Simulation summary

When WVO4 (tungsten vanadium oxide) (space group Cmmm, No. 65) is calculated with DFT-PBEsol, the average DOS within approximately ±0.2 eV of the Fermi level is 0.549 states/eV per atom.
When BaPbTi2O6 (space group Pmm2) (-2% uniaxial strain along [001]) is calculated with DFT-PBEsol, the maximum first-shell bond length around lead is 2.801 Å and the mean lateral strain ε_lat is 0.430 %.
We ran HSE06@PBE on wurtzite silicon carbide (initial structure: wurtzite) and found that its calculated VBM–CBM gap is 3.20 eV. In experiments on it, the band gap is 3.3 eV (2H).
We ran DFT-r2SCAN on Rb2K4Fe2O5 (rubidium potassium iron oxide) (space group C2/m, No. 12) and found that its maximum spin magnetic moment on a single atom is 3.480 μB.
When CsCu2Cl3 (cesium copper chloride) (space group Cmcm, No. 63) is calculated with DFT-PBEsol, the formation energy is -1.00 eV per atom.
When GeSi2N4 (space group P2_1/m, No. 11) (under biaxial strain of +2% in the (001) plane) is calculated with DFT-PBE, the calculated VBM–CBM gap is 3.23 eV.
We ran GFN1-xTB (tight binding) on indium(III) phosphide (under biaxial strain of -1.5% in the (001) plane) and found that its average volume per atom is 26.3 Å³ per atom. In experiments on unstrained InP (F-43m), the volume is 25.27 Å³/atom (diffraction).
We ran PET-OMAD-S (machine-learned potential) on β-silicon nitride (initialized in the P63/m phase) and found that its elastic stiffness constant C44 is 83.83 GPa. In the lab, it shows a C44 of 108 GPa (β, single crystal).
When fcc cobalt (non-spin-polarized) is calculated with DFT (LDA), the average DOS within approximately ±0.4 eV of the Fermi level is 2.171 states/eV per atom.
We ran DFT (LDA) on NaSr2NbS6 (sodium strontium niobium sulfide) (space group Fm-3m, No. 225) and found that its average DOS within approximately ±0.2 eV of the Fermi level is 0.784 states/eV per atom.
We ran PET-OMat-S (machine-learned potential) on SnHfMg4Si2N8 (space group P1, No. 1) and found that its formation energy is -1.04 eV per atom.
When γ-Ge3N4 (space group Fd-3m) is calculated with DFT-HSE06, the calculated VBM–CBM gap is 3.18 eV.
When Zn3SiO5 (space group P4/nmm, No. 129) (under biaxial strain of +0.5% in the (001) plane) is calculated with PBE0@PBE, the calculated VBM–CBM gap is 4.15 eV.
We ran DFT-PBEsol on Cd2MnTe3 (space group Cm) (+1% uniaxial strain along [010]) and found that its net spin moment is 0.00 μB/atom.
When Pb3PtSe3Te (space group P4/mmm, No. 123) is calculated with DFT-PBEsol, the average DOS within approximately ±0.2 eV of the Fermi level is 0.374 states/eV per atom.
We ran DFT-PBEsol on a sheet of SrHfS6 and found that its calculated VBM–CBM gap is 0.00 eV.
When rhodium metal is calculated with PBE+SOC, the average DOS within approximately ±0.2 eV of the Fermi level is 1.404 states/eV per atom and the mean Fermi speed is 5.614 10⁵ m/s.
We ran HSE06@PBE on WMoO6 (tungsten molybdenum oxide) (space group P4/mmm, No. 123) (at p = 6 GPa) and found that its calculated VBM–CBM gap is 1.80 eV.
We ran DFT-r2SCAN on CaSrTi2O6 (calcium strontium titanium oxide) (space group P4mm, No. 99) (remark: doubtful) and found that its harmonic average of the effective mass of holes over crystal directions is 1.363 m_0.
When Hg3STe2 (space group I-4m2, No. 119) is calculated with MACE-MPA-0 (machine-learned potential), the Voigt–Reuss–Hill shear modulus is 14.64 GPa, the E_VRH is 38.97 GPa, the elastic stiffness constant C11 is 64.50 GPa, the elastic stiffness constant C12 is 19.46 GPa, the elastic stiffness constant C13 is 32.47 GPa and the elastic stiffness constant C33 is 47.89 GPa.
When HfCrFe2 (space group P4/mmm) is calculated with PET-MAD-S 1.6 (machine-learned potential) (remark: without LO-TO splitting), the maximum zone-center phonon frequency (no LO-TO splitting) is 290 1/cm.
When Ag3AsSe3 (space group R3c, No. 161) (under biaxial strain of -3% in the (0001) plane) is calculated with PBE+D3(BJ), the calculated VBM–CBM gap is 0.57 eV.
When cadmium(II) iodide (space group R-3m, No. 166) is calculated with rVV10, the average volume per atom is 36.5 Å³ per atom. In experiments on CdI2 (P3m1), the volume is 35.47 Å³/atom (diffraction).
When GaAlAsP (space group Pmm2, No. 25) (under biaxial strain of +1.2% in the (010) plane) is calculated with PET-OMAD-S (machine-learned potential), the average volume per atom is 21.8 Å³ per atom.
When HfNiSi2 (hafnium nickel silicide) (space group Pmn2_1, No. 31) (under biaxial strain of +1% in the (001) plane) is calculated with WC, the average volume per atom is 14.1 Å³ per atom.
When a nanosheet of GeSb2Se4 is calculated with rev-vdW-DF2 (remark: doubtful), the CBM depth below vacuum is 5.92 eV.
We ran DFT-r2SCAN on Ta5VN6 (tantalum vanadium nitride) (space group P-6, No. 174) (+0.5% uniaxial strain parallel to [1-100]) and found that its lattice constant a is 5.189 Å, its c is 5.739 Å, its volumetric mass density is 12.94 g/cm3, its average nearest-neighbor distance is 2.070 Å, its min. N–1NN distance is 2.032 Å and its maximum first-shell bond length around nitrogen is 2.166 Å.
We ran rigid-ion Morse (force field) on zinc metastannate (space group R32, No. 155) (remark: without LO-TO splitting) and found that its maximum zone-center phonon frequency (no LO-TO splitting) is 771 1/cm.
We ran DFT-PBEsol on Hf4CoIr3Sb4 (space group P-43m) (-3% uniaxial strain along [111]) and found that its average volume per atom is 19.6 Å³ per atom.
We ran revPBE on a sheet of ZrPtS2Se2 and found that its calculated VBM–CBM gap is 0.60 eV.
When GeTiO4 (space group P-4m2, No. 115) is calculated with DFT-PBEsol (remark: doubtful), the harmonic average of the effective mass of holes over crystal directions is 1.717 m_0.
We ran DFT-PBEsol on AgNaClI (space group R3m, No. 160) (at p = 2 GPa) and found that its average volume per atom is 24.1 Å³ per atom.